## CsCl-type TlBr
HSE results
volume: 33 A^3/atom
experiment: volume 31.52 Å³/atom (diffraction)

## D03 Fe3Ga
HSEsol results
volume: 12 A^3/atom
experiment: Fe3Ga (Pm-3m): volume 12.45 Å³/atom (diffraction)

## LaNiC2 (Amm2, no. 38)
HSE results
volume: 14 A^3/atom

## Mg2Pb (Fm-3m, no. 225)
PBE0 results
volume: 27 A^3/atom
experiment: volume 26.38 Å³/atom (293 K, diffraction)

## LiCaAlF6 (P-31c)
DFT-LDA results
volume: 11 A^3/atom
experiment: volume 11.63 Å³/atom (diffraction)

## face-centered cubic Al
r2SCAN+D3 results
volume: 16 A^3/atom
experiment: volume 16.60 Å³/atom (diffraction)

## Ba3V2O8 (R-3m, no. 166)
optB88-vdW results
volume: 16 A^3/atom
experiment: volume 15.79 Å³/atom (diffraction)

## β-SrCN2 (R-3m)
GGA-PBEsol results
volume: 17 A^3/atom
experiment: volume 17.12 Å³/atom (293 K, diffraction)

## NdGaO3 (Pnma)
vdW-DF2 results
volume: 13 A^3/atom
experiment: volume 11.44 Å³/atom (diffraction)

## rutile-type CoF2
vdW-DF-cx results
volume: 12 A^3/atom
experiment: volume 11.68 Å³/atom (diffraction)

## CuNb3O8 (P21/c, no. 14)
DFT-LDA results
volume: 11 A^3/atom
experiment: volume 11.67 Å³/atom (diffraction)

## GdAg2 (I4/mmm, no. 139)
BLYP results
volume: 24 A^3/atom
experiment: volume 21.84 Å³/atom (diffraction)

## B1 PbSe
BLYP results
volume: 32 A^3/atom
experiment: volume 28.67 Å³/atom (298 K, diffraction)

## Co2MnSn (Fm-3m)
revPBE results
volume: 14 A^3/atom
experiment: volume 13.57 Å³/atom (diffraction)

## cotunnite-type SnCl2 (Pnma, no. 62)
GGA-PBEsol results
volume: 26 A^3/atom
experiment: volume 26.49 Å³/atom (diffraction)

## γ'-MoC
revPBE+D3 results
volume: 10 A^3/atom